DFT results

| compound | symmetry | system | method | remark | result | lab value |
|---|---|---|---|---|---|---|
| (100)-oriented monoclinic GaAlO3 surface | C2/m | 5.8 Å film | DFT-PBEsol | - | electron affinity 3.8 eV | - |
| rhombohedral CoCuSi4 | R-3m | neutral vacant Cu site, 24-atom cell, from the pure elements | DFT (LDA) | doubtful: it includes the strain energy of another functional's geometry | defect formation energy 1.1 eV | - |
| (100)-oriented monoclinic Mg2ZnO3 surface | P2_1/m | 10.2 Å film | DFT-r2SCAN | - | work function 5.2 eV | - |
| (110)-oriented monoclinic Fe5Co2 surface | C2/m | 3.8 Å film | DFT-PBEsol | - | surface energy 2.9 J/m² | - |
| orthorhombic Pt3SiGe | Cmcm | - | DFT-PBE | - | mean distance from Si to its 7 nearest neighbours 2.512 Å | - |
| (111)-oriented cubic CaCd3 surface | Pm-3m | 5.3 Å film | DFT-PBEsol | - | mean distance to the nearest neighbour 3.167 Å; distance between the film's outermost nuclei 2.795 Å; shortest distance between two atoms 3.148 Å | - |
| Ta4AsP3 | Cm | - | DFT-r2SCAN | - | mean distance from Ta to its 6 nearest neighbours 2.554 Å | - |
| cubic SnSi3Ge4 | P-43m | - | GFN1-xTB (tight binding) | - | volume 24 Å³ per atom | - |
| SbN | - | sheet | SCAN | - | electron affinity 3.0 eV | - |
| lithium niobite (LiNbO2) | - | neutral H interstitial, under +1% of biaxial strain in the (0001) plane, 32-atom cell | DFT-PBE | - | largest shift of a host atom 0.122 Å | - |
| rhombohedral SiGe | R-3m | - | CHGNet 0.3.0 (machine-learned potential) | - | volume 22 Å³ per atom | - |
| (11-20)-oriented trigonal LaYO3 surface | P3m1 | 5.7 Å film | DFT-PBEsol | - | mean distance to the nearest neighbour 2.198 Å; distance between the film's outermost nuclei 4.399 Å; shortest distance between two atoms 2.062 Å | - |
| cubic Be4TeSe3 | P-43m | - | DFT-PBEsol | - | density 4.574 g/cm³; mean distance to the nearest neighbour 2.263 Å; lattice constant a 5.259 Å; mean distance from Te to its 4 nearest neighbours 2.370 Å; mean distance from Se to its 4 nearest neighbours 2.248 Å | - |
| W | - | - | DFT-PBE | - | volume 16 Å³ per atom | volume = 15.85 Å³/atom (298 K, diffraction) |
| rhombohedral Sb2SeTe2 | R3m | - | PBEsol+D3(BJ) | - | energy of formation -0.2 eV per atom | - |
| TiPt2S2Se4 | P3m1 | As substituting for Se (site 4 of 4), 25% As | DFT-r2SCAN | - | density of states within about 0.4 eV of the Fermi level 0.391 states/eV per atom | - |